Compound & Space group & System & Functional & Remark & Result & lab value \\
\hline
ScZrNi$_{2}$ & Fm-3m, #225 & - & DFT-PBEsol & - & bulk modulus 137 GPa & - \\
MnCoCdSi(110) & P4mm, #99 & 3.9 Å slab & r2SCAN+rVV10 & doubtful & work function 4.6 eV & - \\
Rh7Pt2 & P-31m & - & DFT (r2SCAN) & - & formation energy 0.0 eV per atom & - \\
NbCoCuIn & F-43m, #216 & - & SCAN+rVV10 & - & computed smallest direct gap 0.759 eV & - \\
Fr2MoOCl5 & I4mm & (100) surface, 10.9 Å film & BEEF-vdW & - & computed band gap 0.8 eV & - \\
Zr$_{5}$V$_{2}$C$_{2}$N$_{5}$ & P1, #1 & - & HSE12 & - & density of states within about 0.4 eV of the Fermi level 0.239 states/eV per atom & - \\
Hf$_{3}$PtS$_{8}$ & - & V$_{\mathrm{Hf}}^{×}$ defect (site 1 of 2) in a sheet, supercell of 36 atoms & DFT-PBEsol & doubtful & work function 6.4 eV & - \\
MgIr$_{2}$Sn$_{2}$(0001) & P-3m1, #164 & 10.8 Å slab & TM & - & density of states within about 0.2 eV of the Fermi level 0.466 states/eV per atom & - \\
Rh$_{3}$CuAl$_{2}$ & P4/mmm, #123 & Sn$_{\mathrm{Al}}$ defect, 1 of 8 replaced & r2SCAN+SOC & doubtful: it includes the strain energy of another functional's geometry & substitution energy 1.6 eV & - \\
Ge2SSe & P3m1 & - & hybrid DFT (HSE06) & - & computed widest gap near the Fermi level 0.433 eV; computed gap between filled and empty levels 0.433 eV & Ge2SSe (alloy, Pnma): band gap = 1.38 eV (polarised absorption and photoreflectance) \\
YAu$_{3}$(001) & Pmmn, #59 & 10.2 Å slab & DFT-PBEsol & - & density of states within about 0.2 eV of the Fermi level 0.432 states/eV per atom & - \\
Ca$_{2}$MgAu(110) & P4/mmm, #123 & 10.2 Å slab & r2SCAN+SOC & - & surface energy 0.7 J/m² & - \\
Ba$_{2}$Mg$_{6}$Sn$_{3}$ & P31m, #157 & Mn$_{\mathrm{Mg}}$ defect (7-fold site), 1 of 18 replaced & WC & - & density of states within about 0.4 eV of the Fermi level 0.371 states/eV per atom; spin polarisation near the Fermi level -2.59 %; net spin moment of the cell 4.012 μB; largest spin moment on one atom 4.376 μB & - \\
Pd$_{3}$NiSi$_{4}$ & Pm, #6 & Ga$_{\mathrm{Si}}$ defect (site 2 of 4), 1 of 16 replaced & DFT (r2SCAN) & - & lattice constant a 5.517 Å; lattice constant b 3.389 Å; lattice constant c 6.044 Å; mean distance from the doped site to its 8 nearest neighbours 2.602 Å; change in volume per atom 0.356 % & - \\
cubic spinel cadmium indate & - & - & DD-r2SCANH & - & computed widest gap near the Fermi level 3.398 eV; computed gap between filled and empty levels 3.398 eV & - \\
BaLa$_{3}$Ag$_{4}$ & P4/mmm, #123 & In$_{\mathrm{Ag}}$ defect, 1 of 16 replaced & hybrid DFT (HSE06) & - & substitution energy -0.8 eV & - \\